DFT results

ordered Nb$_{0.5}$Ta$_{0.5}$W [P4/mmm] by DFT-PBE -> Debye temperature (elastic) 293.5 K
Na$_{4}$H$_{3}$I [Pm$\bar{3}$m] by PET-OMAD-S (machine-learned potential) -> Debye temperature (elastic) 278.1 K
FeB-type LaSi by DFT-PBEsol -> Debye temperature (elastic) 312.0 K; vs expt.: Debye temperature = 317 K (ceramic, calorimetric, heat capacity)
Cu [Fm-3m] by DFT-PBEsol -> Debye temperature (elastic) 378.6 K; vs expt.: Debye temperature = 310 K (fcc, 298 K)
TiTaGe$_{2}$ [R$\bar{3}$m] by DFT-r2SCAN -> Debye temperature (elastic) 333.8 K
defect chalcopyrite ZnGa2Se4 [I-4] by DFT-PBEsol -> Debye temperature (elastic) 258.0 K
WNb3 [P4/mmm] by DFT-r2SCAN -> Debye temperature (elastic) 227.8 K
AlRu [P6$_{3}$/mmc] by DFT-r2SCAN -> Debye temperature (elastic) 523.2 K